At the DD-PBE0 level, monoclinic SnCsF2Br (Cm, monoclinic) (-0.75% [010] uniaxial strain) shows a theoretical direct band gap of 5.087 eV. According to RS-DDH+SOC, tetragonal TiAg2CdS4 (I-4, tetragonal) has a theoretical direct band gap of 2.506 eV. According to LDA, Mg2SnGeAs4 (I-4) has a theoretical direct band gap of 0.483 eV. At the DD-r2SCANH level, monoclinic Mg2Sr3BaAs4 (Cm, monoclinic) (uniaxially strained by +1.5% along [001], zero transverse strain) shows a theoretical direct band gap of 1.974 eV. At the HSE06 level, trigonal Zn2Cd4Se5Te (P3m1, trigonal) (at 1 gigapascals) shows a theoretical direct band gap of 0.781 eV. At the B1WC level, trigonal In2Al2AsBi3 (P3m1, trigonal) (remark: doubtful: the run may have ended in a false, metastable or unconverged electronic or spin state) shows a theoretical direct band gap of 0.348 eV. At the DD-r2SCANH level, monoclinic Bi2Sb2SSeTe4 (Cm, monoclinic) (+1% [001] uniaxial strain) shows a theoretical direct band gap of 0.701 eV. At the HSE06 level, InPO4 (I41/amd) (on the lattice of LuPO4) shows a theoretical direct band gap of 4.706 eV. According to HSE06, Cs2GeP2 (Ibam) (-3.6% biaxial strain in the (100) plane, other dimensions held) has a theoretical direct band gap of 2.420 eV, a strain energy of 18.31 meV atom⁻¹ and a mean in-plane stress (negative in compression) of -2.535 GPa. According to HSE06, tetragonal Mg4CsPAs2 (P4/mmm, tetragonal) (at 1.5 gigapascals) has a theoretical direct band gap of 1.846 eV. According to HSE06, BeZn2SeTe2 (P3m1) has a theoretical direct band gap of 1.876 eV. According to DD-RSH-CAM, monoclinic Zn3Mg3GeO8 (C2/m, monoclinic) has a theoretical direct band gap of 5.941 eV. At the GW (G0W0@r2SCAN) level, rhombohedral Al6Si5 (R-3c, rhombohedral) (lattice parameters set to Al6Ge5 values) shows a theoretical direct band gap of 1.082 eV. At the TPSS level, RbBrF2 (P63/mmc) (+2.25% shear strain between [0001] and [1-100]) shows a theoretical direct band gap of 3.344 eV. At the HSEsol level, orthorhombic MgCaBaTe3 (Cmcm, orthorhombic) (+3% biaxial strain in (100), no Poisson relaxation) shows a theoretical direct band gap of 2.413 eV. According to DD-RSH-CAM, 3R-WS2 (R3m, rhombohedral) (uniaxially strained by -2.4% along [1-100], zero transverse strain) has a theoretical direct band gap of 2.694 eV. When unstrained WS2 (3R, R3m) is measured, the smallest direct gap is 2.06 eV (77 K, A exciton transition energy, exciton binding not added). At the HSE06+D3(BJ) level, BSF (R3m) shows a theoretical direct band gap of 5.898 eV. According to PBEsol+D3(BJ), NaH2N (P-421m) (-1.5% biaxial strain in the (001) plane) has a theoretical direct band gap of 2.858 eV. At the HISS level, TiMnCoSn (F-43m) shows a theoretical direct band gap of 1.877 eV, a modulus of rigidity (Hill average) of 146.1 GPa, a polycrystalline Young's modulus (Hill) of 355.9 GPa, an elastic stiffness c11 of 393.0 GPa, an elastic stiffness c12 of 119.6 GPa and an elastic stiffness c44 of 152.7 GPa. At the PBE0-1/3 level, orthorhombic GaInS3 (Cmc21, orthorhombic) (-3% [100] uniaxial strain) shows a theoretical direct band gap of 4.253 eV. When unstrained GaInS3 (P61) is measured, the band gap is 2.73 eV (imaging spectroscopic ellipsometry). At the HSE06 level, tetragonal Cd2AsI (I-42d, tetragonal) (at 2 gigapascals) shows a theoretical direct band gap of 1.560 eV. At the HSE06 level, tetragonal TlLi2PO4 (I-42m, tetragonal) shows a theoretical direct band gap of 4.580 eV. At the LDA level, hexagonal Te2Se (P63mc, hexagonal) (at 6 gigapascals) shows a theoretical direct band gap of 0.305 eV. At the PBE0 level, Al4PAs3 (P-4m2) (+2% biaxial strain in the (001) plane) shows a theoretical direct band gap of 2.701 eV.